First-principles data

We ran PBE on CGa2O [P3m1] and found that its crystal density is 5.431 g/cc, its average nearest-neighbor distance ⟨dNN⟩ is 1.990 Å, its lattice constant a is 3.336 Å, its length of lattice vector c is 5.311 Å and its average distance from the Ga site to its 4 nearest neighbors is 2.031 Å.
When ordered LiTa0.5Nb0.5O3 [C2] (-0.75% (001) biaxial strain) is calculated with PBE, the maximum distance from Ta to its first-shell neighbors is 2.050 Å and the strain perpendicular to the (001) plane is -0.383 %.
When CNbOW [P3m1] is calculated with r2SCAN, the calculated band-gap energy is 0.0 eV.
We ran PBEsol on Heusler Ag2LiSn and found that its elastic stiffness constant C44 is 47.28 GPa and its ν_VRH is 0.371.
We ran r2SCAN on N4Sn3 [I-43d] and found that its crystal density is 6.559 g/cc, its average nearest-neighbor distance ⟨dNN⟩ is 2.054 Å, its lattice constant a is 7.473 Å and its closest interatomic contact involving tin is 2.054 Å. Measurements on N4Sn3 (γ, spinel, Fd-3m) find a density of 7.42 g/cm³.
We ran PBE+D3(BJ) on MgO6Sn5 [P4mm] (+2.4% (001) biaxial strain) and found that its calculated minimum direct band gap is 1.563 eV.
When AsGeNZn [P3m1] is calculated with PBEsol, the volume per atom is 17 Å³ per atom.
We ran SevenNet-0 (machine-learned potential) on ordered Hf0.25Zr0.75O2 [I-42m] and found that its volume per atom is 12 Å³ per atom.
We ran PBEsol on CrFeGeSi [P21] (+0.5% (100) biaxial strain) and found that its D(E) averaged from about 0.2 eV below to about 0.2 eV above EF is 0.864 states/eV per atom, its DOS spin polarization near EF is -14.55 %, its maximum spin magnetic moment on a single atom is 0.764 μ_B, its strain-induced change in total energy is 0.616 meV atom⁻¹ and its ⟨σ∥⟩ (tension positive) is 1.895 GPa.
We ran PBE on CNTi2 [P4/mmm] (-1.6% uniaxial strain parallel to [100]) and found that its volume per atom is 10 Å³ per atom.
We ran PBEsol on Al2Au2Pr [P4/nmm] and found that its magnetic moment is 0.5 μB per atom.
We ran r²SCAN+D3(BJ) on trigonal Se [P3121] and found that its calculated band-gap energy is 1.1 eV. Experiment gives Se (P3121) a band gap of 1.84 eV (gray, helical chains).
When alpha-Sn [Fd-3m] is calculated with PET-MAD-S 1.6 (machine-learned potential), the Hill shear modulus is 19.09 GPa, the Young's modulus (Voigt–Reuss–Hill average) is 49.07 GPa, the elastic stiffness constant C11 is 54.59 GPa, the elastic stiffness constant C12 is 29.79 GPa, the elastic stiffness constant C44 is 25.50 GPa and the ν_VRH is 0.285. Experiment gives it a C11 of 69 GPa (inelastic neutron scattering), a C12 of 29 GPa (diamond) and a C44 of 36.2 GPa (semiconducting form). Experiment gives Sn (I41/amd) a Young's modulus of 53.94 GPa (polycrystal, 298 K). Experiment gives Sn (beta (white tin), I41/amd) a Poisson's ratio of 0.33. Experiment gives Sn (tetragonal, I41/amd) a shear modulus of 18.4 GPa.
We ran PET-OMat-S (machine-learned potential) on Bi2FeO6Ru [R3] and found that its volume per atom is 13 Å³ per atom.
We ran PET-OMAD-S (machine-learned potential) on N3TaVW [Amm2] and found that its incompressibility is 331 GPa.
We ran PBE on NbO8Ta2Ti [Cmmm] (pressurized to 4 GPa) and found that its D(E) averaged from about 0.4 eV below to about 0.4 eV above EF is 0.538 states/eV per atom.
We ran GFN1-xTB (tight binding) on B3 AlP (+1.5% uniaxial strain parallel to [001]) and found that its strain-induced change in total energy is 1.033 meV atom⁻¹ and its uniaxial stress σ (positive in tension) is 1.036 GPa.
We ran PBEsol+D3 on ordered Ga1.5Al0.5O3 [Cm] (uniaxial [010] strain of +1.6%, laterally clamped) and found that its calculated band-gap energy is 2.2 eV. Experiment gives Ga1.5Al0.5O3 (alloy, monoclinic beta, C2/m) a band gap of 5.15 eV (film, XPS energy loss onset).
We ran PBE on Na2O4SnSr [P-6m2] (-0.8% uniaxial strain parallel to [0001]) and found that its strain-induced change in total energy is 0.487 meV atom⁻¹ and its uniaxial stress σ (positive in tension) is -1.027 GPa.
We ran LDA on Ga2N3Y [C2/c] and found that its calculated band-gap energy is 1.6 eV.
We ran SevenNet-0 (machine-learned potential) on CoFe2Ni2Pt3 [Pmm2] (remark: without LO-TO splitting) and found that its highest Γ-point phonon frequency is 198 cm-1.
When Al2GaN3 [C222] ((100)-plane biaxial strain: +3%, cell clamped out of plane) is calculated with PBEsol, the mh* (harmonic average over directions) is 0.550 mₑ, the strain-induced change in total energy is 24.44 meV atom⁻¹ and the ⟨σ∥⟩ (tension positive) is 11.58 GPa.
When Li3PS4 [I-42m] (+0.75% (110) biaxial strain) is calculated with PBE, the volume per atom is 20 Å³ per atom.
When ordered Hf0.5Zr0.5MoO4 [C222] is calculated with PBE, the lattice constant a is 5.586 Å, the b lattice parameter is 10.56 Å, the length of lattice vector c is 5.588 Å, the crystal density is 5.939 g/cc and the average nearest-neighbor distance ⟨dNN⟩ is 2.037 Å.
When Nb2S5 [P2/m] is calculated with PBEsol, the volume per atom is 24 Å³ per atom.
When CuPt-ordered GaAs0.5Sb0.5 (uniaxial [1-100] strain of -3%, laterally clamped) is calculated with PBE, the D(E) averaged from about 0.2 eV below to about 0.2 eV above EF is 0.029 states/eV per atom, the strain-induced change in total energy is 8.044 meV atom⁻¹ and the uniaxial stress σ (positive in tension) is -3.131 GPa.
When ordered Hf0.25Ti0.75O2 [I-42m] (at the lattice parameters of HfZr3O8) is calculated with PBEsol, the lowest zone-center optical phonon frequency (negative if imaginary) is -155.6 cm-1, the average ε∞ is 7.401, the directionally averaged long-wavelength refractive index is 2.721 and the optical anisotropy Δn (ne − no) is -0.447.
When PbZn3S4 [R3m] (on the lattice of PbCd3S4) is calculated with r2SCAN, the mh* (harmonic average over directions) is 0.602 mₑ.
We ran PBE on HfO4Sn [Pmn21] (pressurized to 20 GPa) and found that its calculated minimum direct band gap is 3.208 eV.
When AgCuNiSn [Pmm2] (-3% uniaxial strain parallel to [001]) is calculated with PET-OMat-S (machine-learned potential), the strain-induced change in total energy is 3.567 meV atom⁻¹ and the uniaxial stress σ (positive in tension) is -2.522 GPa.
We ran HSE06 on zinc-blende BrCu and found that its calculated minimum direct band gap is 2.130 eV. In experiments on it, the band gap is 3.07 eV.
When HfPtTe4 [P2/m] (pressurized to 2 GPa) is calculated with r²SCAN+D3(BJ), the D(E) averaged from about 0.2 eV below to about 0.2 eV above EF is 0.309 states/eV per atom.